Bulk modulus, by material and method

rhombohedral perovskite LaCoO3. Experiment gives 150 GPa (high-pressure synchrotron X-ray powder diffraction), 134 GPa (powder, 120 K, neutron diffraction to 6 GPa) and 122 GPa (295 K, lattice parameters under high pressure). Calculations give 208 GPa with HSE06.

MgAg (Pm-3m). Experiment gives 66 GPa and 66.2 GPa (single crystal, 250 K, adiabatic). Calculations give 83 GPa with LDA.

LiH (Fm-3m). In the lab it is 36 GPa (NaCl). Calculations give 36.3 GPa with PBE, 37.5 GPa with HSE06, 37.4 GPa with PBE0, 36 GPa with r²SCAN and 40.63 GPa with LDA.

β-NaBH4 (P42/nmc). Measurements give 22.2 GPa (tetragonal). Calculations give 27 GPa with LDA, 19 GPa with PBE, 22.2 GPa with r²SCAN, 22.2 GPa with optB88-vdW and 20.1 GPa with HSE06.